DFT results

| formula | symmetry | system | theory | theoretical Eg (direct) [eV] | measured |
|---|---|---|---|---|---|
| CuGaO2 | P63/mmc | same cell size and shape as CuAlO2 | HSE | 3.671 | CuGaO2 (Pna21): optical gap 1.47 eV (at an unstated temperature, by diffuse reflectance, on a powder) |
| SnSi2Ge3 | I-4m2 | (001)-plane biaxial strain: -0.75% | DFT-LDA | 0.172 | - |
| In2PAs | P3m1 | - | HSE | 0.655 | - |
| Zn3Bi2S2Cl8 | C2/m | - | PBE+D3(BJ) | 2.837 | - |
| GaB2N3 | C2/m | - | HSE | 3.910 | - |
| ottemannite Sn2S3 | - | (010)-plane biaxial strain: +2% | r²SCAN | 0.952 | - |
| Ga2AlB2N5 | Imm2 | -2.4% biaxial strain in the (001) plane | HSE06@PBE | 4.345 | - |
| InGaN2 | Cm | uniaxial strain ∥ [001]: -0.5% | PBE+D3(BJ) | 0.505 | In0.5Ga0.5N (alloy, wurtzite, P63mc): band gap 1.75 eV (film, 295 K, optical absorption) |
| rock-salt AgBr | - | - | HSE06@PBE | 3.512 | AgBr (phase not stated): smallest direct gap 4.44 eV (4.2 K, exciton peak plus binding energy, optical absorption) |
| BeLa2Sb2Te | P-6m2 | at 6 GPa | r²SCAN | 0.805 | - |
| ScIn3Ga2As6 | Cm | - | r2SCAN+rVV10 | 0.599 | - |
| Cd2SSe | P63mc | - | B3LYP | 1.783 | - |
| TaNbO5 | Pmc21 | +3% (010) biaxial strain, out-of-plane dimension fixed | HSE06@PBE | 4.500 | - |
| ScIn2AlO6 | Cm | same cell size and shape as ScGa2AlO6 | GGA-PBEsol | 2.739 | - |
| In8Te4Se3S | - | two-dimensional structure | GLLB-SC | 2.002 | - |
| Al2InGa3As6 | P31m | +1.6% (0001) biaxial strain, out-of-plane dimension fixed | PBE+D3(BJ) | 0.296 | - |